DFT results

| compound | symmetry | system | method | remark | result | experimental value |
|---|---|---|---|---|---|---|
| LaNiRuGe2 | I-4m2 | neutral Ge-on-Ni antisite, 25-atom cell | hybrid DFT (HSE06) | - | density of states within about 0.4 eV of the Fermi energy 0.409 states/eV per atom | - |
| S6TaZr2 | C2/m, no. 12 | two-dimensional (2D) nanosheet, layer number N = 1 | rVV10 | - | cleavage energy E_cl 0.41 J/m² | - |
| HfS2 | R-3m, no. 166 | two-dimensional (2D) nanosheet, thickness of 3 layers | HSE06+D3 | - | average nearest-neighbor distance 2.534 Å; thickness d from the bottommost to the topmost atom 15.25 Å; average interlayer spacing 6.192 Å | - |
| GdPtSi | I41md, no. 109 | (110) face, 7.2-Å-thick slab | HISS | - | work function Φ 3.88 eV | - |
| Ni3SbSn2 | Cmcm, no. 63 | (110) face, 11.8-Å-thick slab | PET-OMat-S (machine-learned potential) | - | surface energy 1.10 J/m² | - |
| orthorhombic InO3Y | - | antimony-on-indium substitution, 1-in-8 replacement | DFT-PBEsol | doubtful | calculated maximum bandgap in the neighbourhood of the Fermi energy 1.645 eV | undoped InO3Y (P63cm): band gap 3.8 eV (powder, diffuse reflectance edge) |
| Hf2S6Ti | - | neutral titanium monovacancy in a sheet, supercell of 36 atoms | DFT-PBEsol | doubtful: the moment doesn't fit the electron count, so bands are partly filled on this k-mesh | total spin moment m_s of the cell 1.5 Bohr magnetons; largest atomic spin magnetic moment 0.181 Bohr magnetons | - |
| Al4Au3Ca2Mg | C222, no. 21 | - | r2SCAN+D3(BJ)-ATM | - | density of states within about 0.4 eV of the Fermi energy 0.467 states/eV per atom | - |
| B2Ga3P3Sb2 | R3m, no. 160 | - | DFT-PBEsol | - | density of states within about 0.2 eV of the Fermi energy 0.124 states/eV per atom | - |
| HgSTe3Zn3 | P3m1, no. 156 | - | SevenNet-0 (machine-learned potential) | - | elastic modulus C44 11.29 GPa; Poisson's ratio (Voigt–Reuss–Hill average) 0.368; speed of sound (longitudinal, polycrystalline) 3.150 km/s; polycrystalline shear wave velocity 1.441 km/s; θ_D from elastic constants 157.7 K | - |
| AgGa4Ge3Sr2 | C222, no. 21 | arsenic-on-germanium substitution (4-fold site), 1-in-9 replacement | DFT (r2SCAN) | - | substitution energy E_sub -0.13 eV | - |
| TiTaNbIr | F-43m | (110) surface, 8.9 Å film | DFT-PBEsol | - | surface energy 2.67 J/m² | - |
| Bi3Ca9N2 | P-3m1, no. 164 | neutral calcium monovacancy (13-fold site), 28-atom supercell, referenced to the pure elements | MACE-MPA-0 (machine-learned potential) | - | defect formation energy 0.62 eV | - |
| Mg3Cd3S2Se4 | P3m1 | Cl substituting for S (next to 4 Mg), 1 in 8 | GAM | doubtful: the moment doesn't fit the electron count, so bands are partly filled on this k-mesh | total spin moment m_s of the cell 0.548 Bohr magnetons; largest atomic spin magnetic moment 0.014 Bohr magnetons | - |
| LuO3Y | R-3, no. 148 | - | HISS | - | calculated E_g 6.87 eV | - |
| Ag4GeSb3Te8 | R-3m | Se substituting for Te (next to 3 Ag and 3 Sb), 1 in 16 | hybrid DFT (HSE06) | - | density of states within about 0.4 eV of the Fermi energy 0.219 states/eV per atom | - |
| Al2As4In3Sb | Imm2, no. 44 | (010) face, 8.5-Å-thick slab | HISS | doubtful: it includes the strain energy of another functional's geometry | surface energy 0.66 J/m² | - |
| Ca2In2NSr2 | I41/amd, no. 141 | (110) face, 3.6-Å-thick slab | r2SCAN+D3(BJ)-ATM | - | calculated E_g 0.00 eV | - |
| gurimite (Ba3O8V2) | - | sodium-on-barium substitution (6-fold site), 1-in-6 replacement | DFT-PBEsol | - | substitution energy E_sub 5.82 eV | - |
| InGa5P4As2 | C222 | Si substituting for As, 1 in 4 | DFT-PBEsol | - | substitution energy E_sub 1.36 eV | - |
| ordered Cs2S0.5Se0.5 | R-3m, no. 166 | - | hybrid DFT (HSE06) | - | calculated maximum bandgap in the neighbourhood of the Fermi energy 2.739 eV; calculated energy separation between the highest filled and lowest empty states 2.739 eV | - |
| Co5CuGa4 | P4/mmm | (110) surface, 4.0 Å film | HSE12s | doubtful | work function Φ 4.25 eV | - |
| CdHg2SeTe2 | Imm2, no. 44 | (100) face, 11.3-Å-thick slab | DFT-PBEsol | - | EA 4.54 eV | - |
| LiNbO3-type MgTiO3 | R3c | (11-20) surface, 5.1 Å film | hybrid DFT (HSE06) | - | surface energy 1.28 J/m² | - |